Computed values

## tetragonal Bi2O2Se in #139, biaxially strained by +3% in the (110) plane
GGA-PBEsol results
a-axis length: 3.901 angstrom
c-axis length: 12.51 angstrom
density: 9.232 g/cc
average nearest-neighbor distance ⟨dNN⟩: 2.519 angstrom
d_min(O–first shell): 2.331 angstrom
maximum first-shell O–neighbour separation r_max: 2.331 angstrom
experiment: unstrained Bi2O2Se (tetragonal layered, I4/mmm): a = 3.88, c = 12.16 Å